Calculated properties

| Formula | Space group | System | Method | Remark | Result | measured |
|---|---|---|---|---|---|---|
| InAl2Sb3 (indium aluminum antimonide) | I-4m2, no. 119 | (100) facet, film thickness 11.1 Å | DFT-r2SCAN | - | calculated band gap 0.80 eV | - |
| CdCl2-type CdBr2 | R-3m | sheet, 2 layers | MS2 | - | electron affinity 3.80 eV | - |
| 2H-NbLiS2 | - | (11-20) facet, film thickness 6.7 Å | DFT-PBEsol | - | ionization potential 4.02 eV | - |
| lithium-intercalated graphite (LiC6) | - | (10-10) facet, film thickness 14.9 Å | PBE+D3 | - | work function 5.53 eV | - |
| TiZrHfSiO8 | P2, no. 3 | - | DFT-PBEsol | - | static permittivity 18.1 | - |
| wurtzite aluminum phosphide | P63mc, no. 186 | (11-20) facet, film thickness 15.5 Å | DFT-PBE | - | ionization potential 5.70 eV | - |
| ordered In0.8Ga0.2Sb | R3m, no. 160 | Ga_i^× center, periodic cell with 30 atoms | DFT-PBEsol | - | largest shift of a host atom 2.676 Å | - |
| ordered Ge0.75Si0.25O2 | P2, no. 3 | V_O^× center (site 3 of 4), 24-atom cell, chemical potentials of the pure elements | DFT-PBEsol | - | defect formation energy 4.68 eV | - |
| intermetallic VMoCo4 | C2/m, no. 12 | - | PET-OMat-S (machine-learned potential) | - | elastic Debye temperature 462.3 K | - |
| aluminum arsenide (AlAs) | Imm2, no. 44 | Sn_Al center, -1.5% (110) epitaxial strain, dopant fraction 1/16 | DFT-PBEsol | - | calculated widest gap near the Fermi level 0.934 eV; calculated gap between filled and empty levels 0.000 eV | undoped AlAs (F-43m): band gap = 2.2 eV (0 K) |
| hafnium silicate (HfSiO4) | P63mc, no. 186 | - | DFT-PBE | - | lattice constant a 5.869 Å; lattice constant c 9.560 Å; density 3.151 g/cm³; mean distance to the nearest neighbour 1.693 Å; shortest distance between two atoms 1.642 Å | HfSiO4 (hafnon, I41/amd): density = 6.97 g/cm³ (calculated from X-ray cell, synthetic) |
| CoNi2Si6 (cobalt nickel silicide) | P-3m1, no. 164 | (11-20) facet, film thickness 5.6 Å | DFT-PBEsol | - | mean distance to the nearest neighbour 2.298 Å; distance between the film's outermost nuclei 3.950 Å; shortest distance between two atoms 2.274 Å | - |
| bismuth monotelluride (BiTe) | P-3m1, no. 164 | V_Bi^× center (site 2 of 3), Bi-rich case, periodic cell with 36 atoms | PBE+D3(BJ) | doubtful | defect formation energy 2.25 eV | - |
| NbSi3C4 | P3m1, no. 156 | B_C center (site 2 of 4), 1/16 substitution | PET-OMAD-S (machine-learned potential) | - | substitution energy 1.15 eV | - |
| intermetallic NiAl2 | Immm, no. 71 | (001) facet, film thickness 4.0 Å | DFT-r2SCAN | doubtful: it includes the strain energy of another functional's geometry | surface energy 1.75 J/m² | - |
| alpha-cristobalite-like CO2 | P41212 | - | DFT-r2SCAN | - | volume 7.5 Å³ per atom | CO2 (Pa-3): volume = 14.82 Å³/atom (150 K, diffraction) |
| TiV3O8 (titanium vanadium oxide) | Immm, no. 71 | (001) facet, film thickness 9.8 Å | DFT-PBE | - | density of states within about 0.2 eV of the Fermi level 0.389 states/eV per atom; spin polarisation near the Fermi level 99.79 %; largest spin moment on one atom 1.150 μB | - |
| intermetallic LaZn3Pb2 | P6/mmm, no. 191 | - | DFT-r2SCAN | doubtful | density of states within about 0.4 eV of the Fermi level 0.481 states/eV per atom | - |
| PbSrGe2O6 | P4/mmm, no. 123 | - | DFT-PBEsol | - | lattice constant a 5.407 Å; lattice constant c 3.828 Å | - |
| ordered Ge0.5Si0.5O2 | Pc, no. 7 | (010) facet, film thickness 21.2 Å | PBE0@PBE | - | ionization potential 9.80 eV | - |
| Cr3Te (chromium telluride) | Fm-3m, no. 225 | (110) facet, film thickness 4.2 Å | DFT (LDA) | - | density of states within about 0.2 eV of the Fermi level 1.339 states/eV per atom; largest spin moment on one atom 0.000 μB | - |
| Ba2TiSnO6 | Fm-3m | Bi substituting for Sn, 1 in 4 | vdW-DF | doubtful: it includes the strain energy of another functional's geometry | substitution energy 2.47 eV | - |
| rutile MoO2 | P42/mnm | (001) surface, 6.3 Å film | DFT-PBEsol | doubtful: the cells may differ in a second way, such as a distortion that only some of them made, so their differences needn't come from the stated change | surface energy 1.05 J/m² | - |
| Ni4InSb (nickel indium antimonide) | P-6m2, no. 187 | (11-20) facet, film thickness 4.3 Å | DFT (LDA) | doubtful: it includes the strain energy of another functional's geometry | surface energy 1.44 J/m² | - |